| Compound | Space group | System | experiment | Theory | Result |
|---|---|---|---|---|---|
| CaVO₂ | I4₁/amd, no. 141 | - | - | r2SCAN+U | magnetic moment per atom 0.0 μB per atom |
| YScS₂ | R3̄m, no. 166 | - | - | r²SCAN | formation energy per atom -2.2 eV/atom |
| perovskite SrVO₃ | - | - | shear modulus = 90 GPa, Young's modulus = 224 GPa | r²SCAN | shear modulus G 114 GPa; tensile modulus 288 GPa |
| BaSr₂(PO₄)₂ | R3̄m, no. 166 | - | - | r2SCAN0 | calculated energy gap 8.7 eV |
| Th₄Ge₃N₂ | C2/m, no. 12 | (311̄) facet | - | r²SCAN | work function φ 3.4 eV |
| KCa(CO3)F | P-6m2 | - | - | r²SCAN | magnetic moment per atom 0.0 μB per atom |
| NaCaAsO₄ | Pnma, no. 62 | - | - | HSE | calculated energy gap 5.7 eV |
| Cd₂SiTe₄ | I4̄2m, no. 121 | - | - | r2SCAN+rVV10 | bulk modulus 28 GPa |